Simulation summary

tetragonal Sn4MgS5 (space group I4/m) by MACE-MPA-0 (machine-learned potential) => E_form -0.57 eV atom⁻¹
BiSeI (space group P21/m) by SevenNet-0+D3(BJ) (machine-learned potential) (remark: doubtful: it relaxed to a cell whose proportions differ from the given one's by over 8%) => E_form -0.61 eV atom⁻¹; vs measured: BiSeI (Pnma): formation enthalpy = -102.4 kJ/mol, or -0.3538 eV/atom (powder, 298 K, EMF with an ionic-liquid electrolyte)
orthorhombic Ni5Mg (space group Cmmm) by DFT-PBEsol => E_form -0.03 eV atom⁻¹
L10 NiCo, started as Cmmm by LAK (remark: doubtful: it includes the strain energy of another functional's geometry) => E_form 0.01 eV atom⁻¹
trigonal Pb2Au2CaSr (space group P-3m1) by TPSS (remark: doubtful: it includes the strain energy of another functional's geometry) => E_form -0.53 eV atom⁻¹
tetragonal Pb3AsClBr2 (space group P4/mmm) by DFT-PBEsol => E_form -0.64 eV atom⁻¹
tetragonal BaSb5O8 (space group P4/m) by DFT-HSE06 (remark: doubtful: it includes the strain energy of another functional's geometry) => E_form -1.21 eV atom⁻¹
CuRhAl12 (space group R-3) by MACE-MPA-0 (machine-learned potential) => E_form -0.14 eV atom⁻¹
monoclinic CoLiNaS2 (space group Cm) by DFT-HSE06 => E_form -1.19 eV atom⁻¹
Pb7SnSe8 (space group Fm-3m) by r2SCAN-L => E_form -0.65 eV atom⁻¹
monoclinic Sn2Pb2AsSb3 (space group C2/m) by DFT-r2SCAN => E_form 0.02 eV atom⁻¹
ZrFe2In5 (space group I4/mmm) by DFT-r2SCAN (remark: doubtful: it includes the strain energy of another functional's geometry) => E_form -0.01 eV atom⁻¹